First-principles data

r2SCAN+rVV10 predicts that ScSbSe3 (Pnma, no. 62) has a density of 5.11 g/cm^3, a signed distance to the hull of all other phases (positive above) of 5 meV atom⁻¹ and a cohesive energy Ec of 4.15 eV per atom. r²SCAN predicts that TbNiZn(11-21) (P-62m, no. 189) (non-spin-polarized) has a surface energy γ of 1.26 J/m^2. r²SCAN gives HoZr3Ir2 (Fd-3m, no. 227) (remark: 4f levels left out) a theoretical electronic band gap of 0.00 eV. r²SCAN predicts that Mg6Pt5Cu (P2/m) has a density of 10.63 g/cm^3, a signed distance to the hull of all other phases (positive above) of 16 meV atom⁻¹, a cohesive energy Ec of 4.33 eV per atom and a total density of states (TDOS) at EF of 0.22 per eV per atom. HSE predicts that ZnGa2S4 (P-42m) has a V/N of 21.0 Å^3/atom. HSE gives indium niobate (InNbO4) (P2/c, no. 13) a ΔHf of -2.33 eV per atom. r²SCAN predicts that CaDy2Te4 (C2/m) (remark: 4f moments left out) has a net magnetization of 0.00 Bohr magnetons per atom. HSE gives SrCaLaBiO6 (Pc, no. 7) a net magnetization of 0.00 Bohr magnetons per atom. r²SCAN predicts that Li6Zr2O7 (C2/c, no. 15) has a ΔHf of -2.79 eV per atom. r2SCAN+rVV10 gives Tl2CdSnS4 (I-42m, no. 121) a net magnetization of 0.00 Bohr magnetons per atom. r²SCAN gives TaVGeC (P63mc, no. 186) a shear modulus of 107 GPa and an E of 274 GPa. r2SCAN+rVV10 gives the (105) surface of MgCdZn2Te4 (I-4) (remark: may be polar) a surface energy γ of 0.62 J/m^2. HSE gives bismuth disulfide (BiS2) (C2/m, no. 12) a theoretical electronic band gap of 1.69 eV. Experimentally, it has an optical gap of 1.1 eV (at an unstated temperature, by UV-Vis-NIR spectroscopy). GGA-PBEsol predicts that MgGa2SiN4 (Pmn21, no. 31) has a shear modulus of 104 GPa and an E of 262 GPa. r2SCAN+rVV10 predicts that Sc3Se2S (Immm, no. 71) has a ΔHf of -1.94 eV per atom. RPBE predicts that scheelite-type hafnium germanate (compare: mixture) has a V0 (RPBE) of 10.90 Å^3/atom and an energy of formation E_f at the RPBE level of -2.336 eV per atom. As measured, it has a volume of 10.34 Å³/atom (diffraction). r²SCAN gives the (210) surface of Ta2Ir (P42/mnm) a surface energy γ of 3.01 J/m^2. r²SCAN predicts that MgRhSb (F-43m, no. 216) has a shear modulus of 38 GPa and an E of 101 GPa. r²SCAN gives Pt7Ag4 (R-3m, no. 166) a ΔHf of -0.05 eV per atom. r²SCAN predicts that La8Hf15Ir16Au (P-4m2, no. 115) has a ΔHf of -0.88 eV per atom. r²SCAN predicts that interstitial Br in Hf3C2O (C2/m) (remark: with one O atom pushed out of its site) has a lattice volume expansion due to a single bromine interstitial of 27.3 Å³. the study of a defect (r2SCAN, against HSE06's band edges) predicts that thallium on the germanium site (TlGe) in SnGe4Te4Se (R3m, no. 160) has a defect formation energy at mid-gap under the most favorable growth conditions of -0.06 eV. HSE predicts that Rb3PbNb4(PO4)8 (Cm, no. 8) (remark: the magnetic order is undecided) has a maximum local magnetic moment of 0.46 Bohr magnetons and a magnetization of 0.02 T. HSE gives TiSn2O6 (P-421m, no. 113) a theoretical minimum direct energy gap of 3.70 eV.